As measured, Ti3Sb (Pm-3n) has a volume of 17.76 Å³/atom (diffraction). We ran GGA-PBE on cubic titanium antimonide Ti$_{3}$Sb in Pm$\bar{3}$n, no. 223 and found that its cell volume per atom is 17.8 Å³/atom. When monoclinic rhenium germanide ReGe$_{2}$ in C2/m, no. 12 is calculated with GGA-PBE, the cell volume per atom is 16.5 Å³/atom. When hexagonal lanthanum scandium germanide La$_{3}$ScGe$_{3}$ in P$\bar{6}$m2, no. 187 (under an applied pressure of 1.5 GPa) is calculated with SevenNet-l3i5 (machine-learned potential) (remark: doubtful: it relaxed to a cell whose proportions differ from the given one's by over 8%), the cell volume per atom is 27.2 Å³/atom. When trigonal GeTaCSn in P3m1, no. 156 is calculated with rev-vdW-DF2, the cell volume per atom is 19.1 Å³/atom. In the lab, TiN (Fm-3m) shows a volume of 9.51 Å³/atom (diffraction). When the titanium nitride TiN is calculated with GGA-PBE, the cell volume per atom is 9.6 Å³/atom. We ran PET-MAD-S 1.6 (machine-learned potential) on tetragonal indium gallium phosphide In$_{2}$GaP$_{3}$ in I$\bar{4}$m2, no. 119 and found that its cell volume per atom is 23.8 Å³/atom. We ran vdW-DF-C09 on monoclinic tin tungsten selenide SnWSe$_{4}$ in P2/m, no. 10 (under an applied pressure of 4 GPa) and found that its cell volume per atom is 22.0 Å³/atom. We ran PBE+D3(BJ) on monoclinic Li$_{2}$Ag$_{3}$In$_{3}$ intermetallic in Cm, no. 8 (under biaxial strain of +3% in the (001) plane) and found that its cell volume per atom is 19.0 Å³/atom. In the lab, Li8PbO6 (R-3) shows a volume of 9.24 Å³/atom (diffraction). We ran PET-OMat-S (machine-learned potential) on rhombohedral lithium lead oxide Li$_{8}$PbO$_{6}$ in R$\bar{3}$, no. 148 and found that its cell volume per atom is 9.5 Å³/atom. When rhombohedral HgZnSeTe in R3m, no. 160 is calculated with Stillinger-Weber (force field), the cell volume per atom is 28.2 Å³/atom. We ran GFN1-xTB (tight binding) on trigonal Si$_{3}$Ge$_{2}$Sn in P3m1, no. 156 (under biaxial strain of +1.2% in the (10$\bar{1}$0) plane) and found that its cell volume per atom is 24.5 Å³/atom. When Hf2ZrTaSe8 in P2/m (-0.5% uniaxial strain along [010]) is calculated with r2SCAN+D3(BJ), the cell volume per atom is 24.2 Å³/atom. When rhombohedral AgCu$_{2}$Sn intermetallic in R$\bar{3}$m, no. 166 (under an applied pressure of 4.5 GPa) is calculated with GGA-PBEsol, the cell volume per atom is 14.9 Å³/atom. We ran PBE+D3(BJ) on trigonal scandium iodide ScI$_{3}$ in P$\bar{3}$1m, no. 162 and found that its cell volume per atom is 37.0 Å³/atom. We ran LDA on tetragonal thallium gallium sulfide TlGaS$_{2}$ in I4/mcm, no. 140 and found that its cell volume per atom is 22.0 Å³/atom. When orthorhombic ordered Sc$_{0.5}$In$_{0.5}$N in Pmmn, no. 59 is calculated with PET-MAD-S 1.6 (machine-learned potential), the cell volume per atom is 11.9 Å³/atom. We ran vdW-DF-C09 on hexagonal InScAsI in P$\bar{6}$m2, no. 187 and found that its cell volume per atom is 30.9 Å³/atom. When monoclinic iron cobalt silicide FeCoSi$_{2}$ in P2$_{1}$, no. 4 is calculated with SevenNet-l3i5 (machine-learned potential), the cell volume per atom is 10.9 Å³/atom. We ran GGA-PBEsol on PdZnAl6 in Pmmm (-2% uniaxial strain along [100]) and found that its cell volume per atom is 15.3 Å³/atom. When BaCl2 (Fm-3m) is measured, the volume is 32.95 Å³/atom (diffraction). When cubic BaCl$_{2}$ in Fm$\bar{3}$m, no. 225 is calculated with r²SCAN, the cell volume per atom is 32.9 Å³/atom. When monoclinic ordered Hf$_{0.5}$Ti$_{0.5}$O$_{2}$ in P2$_{1}$/c, no. 14 is calculated with GGA-PBEsol, the cell volume per atom is 11.3 Å³/atom. Measurements on unstrained PbSe (Fm-3m) find a volume of 28.67 Å³/atom (298 K, diffraction). We ran LDA on rock salt PbSe in Fm$\bar{3}$m, no. 225 (under biaxial strain of -0.8% in the (110) plane) and found that its cell volume per atom is 26.8 Å³/atom. When orthorhombic Ag$_{5}$NiSn$_{2}$ intermetallic in Pmm2, no. 25 (ε_[100] = -1%, uniaxial) is calculated with PET-OMat-S (machine-learned potential), the cell volume per atom is 18.3 Å³/atom. When HfSSe in P63mc is calculated with PBE+D3(BJ) (remark: doubtful), the cell volume per atom is 23.2 Å³/atom.